DFT results

Crystal	Space group	Case	Theory	Result	measured
TaSi2	P6/mmm	-	DFT (LDA)	Fermi-level density of states 0.409 states/eV per atom; average Fermi velocity 8.801 10⁵ m/s	-
spinel MgGa2O4	Fd-3m	-	DFT-PBE	computed Eg 3.09 eV	-
Al2NP	P3m1	at 10 GPa	PBE+D3	softest optical mode frequency at q = 0 (negative if unstable) 141.4 cm⁻¹	-
TaS2	-	sheet	DFT (r2SCAN)	softest optical mode frequency at q = 0 (negative if unstable) 213.0 cm⁻¹	-
ordered PdSe0.5Te0.5	#187	-2% equibiaxial strain in (0001)	PET-MAD-S 1.6 (machine-learned potential)	average volume per atom 20.1 Å³ per atom	-
Bi8Te9	#166	+0.75% equibiaxial strain in (0001)	PBE+D4	average volume per atom 34.4 Å³ per atom	unstrained Bi8Te9 (R-3m): volume = 34.02 Å³/atom (diffraction)
Zr6CoAlSb	#174	-	MACE-MPA-0 (machine-learned potential)	average volume per atom 20.6 Å³ per atom	-
ordered Mg0.5Cd0.5Te	#156	-	DFT-PBEsol	softest optical mode frequency at q = 0 (negative if unstable) 31.36 cm⁻¹	-